formula  space group  system  theory  remark  result  experimental value
RhAg2Cu2Al5  Cm  -  PET-OMat-S (machine-learned potential)  without LO-TO splitting  highest phonon wavenumber at q = 0 (without LO–TO splitting) 355 cm^-1  -
F4 Si1  C2/c  (001)-plane biaxial strain: +1%  rev-vdW-DF2  -  calculated E<sub>g</sub> (direct) 7.847 eV  -
strontium tin telluride Sr<sub>2</sub>SnTe<sub>3</sub>  P-3m1  in the unit cell of Ca<sub>2</sub>SnTe<sub>3</sub>  r²SCAN  -  bulk modulus 56 GPa  -
CrFeB2  Cmcm  -  r²SCAN  -  enthalpy of formation -0.26 eV per atom  -
CuGa4AlTe8  P-42m  -  r²SCAN  -  enthalpy of formation -0.41 eV per atom  -
Ti<sub>5</sub>Rh<sub>4</sub>Pt intermetallic  P4/mmm  -  PET-OMat-S (machine-learned potential)  -  enthalpy of formation -0.77 eV per atom  -
Al5 S4 Si1  I4/m  -  GGA-PBEsol  -  softest optical mode frequency at q = 0 (negative if unstable) 109.5 cm^-1  -
orthorhombic CaZrO<sub>3</sub>  Pnma  under 4 GPa pressure  r²SCAN  -  cell volume per atom 12.7 A^3/atom  CaZrO3 (Pnma) at ambient pressure: volume 12.87 Å³/atom (diffraction)
Hf2 N2 Se1  P6<sub>3</sub>/mmc  -  DFT-LDA  -  m<sub>h</sub>* (harmonic average over directions) 0.379 m0  -
F2 O6 P2 Si1  P-3  under biaxial strain of +1.5% in the (0001) plane, other dimensions fixed  rev-vdW-DF2  -  strain energy per atom 1.624 meV atom⁻¹; mean in-plane stress (negative in compression) 2.168 GPa  -
ordered MgZnHf<sub>0.5</sub>Ti<sub>0.5</sub>Ir  P-4m2  -  rev-vdW-DF2  -  D(E) averaged from about 0.2 eV below to about 0.2 eV above E<sub>F</sub> 0.666 states/eV per atom  -
lanthanum germanide LaGe<sub>3</sub>  P6<sub>3</sub>/mmc  in the unit cell of EuGe<sub>3</sub>  GGA-PBEsol  doubtful  D(E) averaged from about 0.2 eV below to about 0.2 eV above E<sub>F</sub> 0.364 states/eV per atom  -
chromium vanadium phosphide CrV<sub>3</sub>P<sub>4</sub>  Pm  (001)-plane biaxial strain: +2%  HSEsol  -  cell volume per atom 12.6 A^3/atom  -
FeCoPtAu<sub>5</sub> intermetallic  Pmm2  -  optB88-vdW  -  net spin moment 0.63 μB/atom  -
cesium indium molybdenum oxide CsInMo<sub>2</sub>O<sub>8</sub>  P-3m1  +2.4% strain along the [11-20] axis, no transverse cell relaxation  r²SCAN  doubtful  electron effective mass 2.74 m0  -
C1 Cu4 S1 Sr1  P-6m2  -  SCAN  -  D(E) averaged from about 0.2 eV below to about 0.2 eV above E<sub>F</sub> 0.222 states/eV per atom  -
CrIr<sub>2</sub>Ni<sub>9</sub> intermetallic  P4/mmm  -  PBEsol+SOC  -  net spin moment 0.20 μB/atom  -
Pt1 Sb1 Se1  P3m1  -  MS-PBEl  -  enthalpy of formation -0.34 eV per atom  -
TiCuAu  P6/mmm  -  WC  -  D(E) averaged from about 0.4 eV below to about 0.4 eV above E<sub>F</sub> 0.749 states/eV per atom  -
ZnLi<sub>7</sub> intermetallic  Fm-3m  -  r²SCAN  -  bulk modulus 18 GPa  -
GaTaO4  Cmmm  -  LDA (VWN)  -  m<sub>h</sub>* (harmonic average over directions) 1.716 m0  -
As1 Sb1 Te3  C2/m  -  rev-vdW-DF2  -  enthalpy of formation -0.05 eV per atom  -
barium silver antimonide BaAg<sub>4</sub>Sb<sub>2</sub>  R-3m  -  HSE  -  calculated band gap E<sub>g</sub> 0.00 eV  -
ordered Cd<sub>0.5</sub>Zn<sub>0.5</sub>S  Amm2  -  HSEsol  -  energy at which optical absorption first reaches 10 per micrometre 3.260 eV; optical reflectance for 589 nm light 22.08 %; refractive index n (λ = 589 nm) 2.772; 589 nm extinction coefficient 0.051; refractive index n (λ = 193 nm) 2.070; 193 nm extinction coefficient 1.813  -
hexagonal Co3Cu2Ho  P6/mmm  -  GGA-PBEsol  -  unit-cell edge length a 4.827 Å; cell parameter along the c axis 3.987 Å; density 9.677 g/cm3; mean nearest-neighbor separation 2.482 Å  -
F6 N1 O2 V1  Cmmm  under 2 GPa pressure  HSE06+D3  -  d<sub>max</sub> from N to its first coordination shell 1.120 Å; relative volume change -9.017 %  -
cubic perovskite BaNpO<sub>3</sub>  -  -  HISS  doubtful  D(E) averaged from about 0.2 eV below to about 0.2 eV above E<sub>F</sub> 0.640 states/eV per atom; DOS spin polarization near E<sub>F</sub> 100 %  -
B3 C5 U4  Pmm2  uniaxial strain ∥ [100]: +3.6%  PET-MAD-S 1.6 (machine-learned potential)  -  cell volume per atom 11.6 A^3/atom  -
tungsten tantalum telluride WTa<sub>3</sub>Te<sub>8</sub>  P-6m2  under 8 GPa pressure  r²SCAN+rVV10  -  relative volume change -13.30 %  -
Ca3 Ge1 O5  P-43m  (001)-plane biaxial strain: -1%  GGA-PBEsol  -  electron effective mass 0.42 m0  -
ordered Cd<sub>0.75</sub>Hg<sub>0.25</sub>S  R3m  -  r²SCAN  -  cell volume per atom 25.6 A^3/atom  -
ordered Hf<sub>0.5</sub>Ti<sub>0.5</sub>Rh<sub>3</sub>In<sub>2</sub>  Amm2  (001)-plane biaxial strain: -1%  r²SCAN  -  D(E) averaged from about 0.4 eV below to about 0.4 eV above E<sub>F</sub> 0.474 states/eV per atom; strain energy per atom 2.727 meV atom⁻¹; mean in-plane stress (negative in compression) -2.532 GPa  -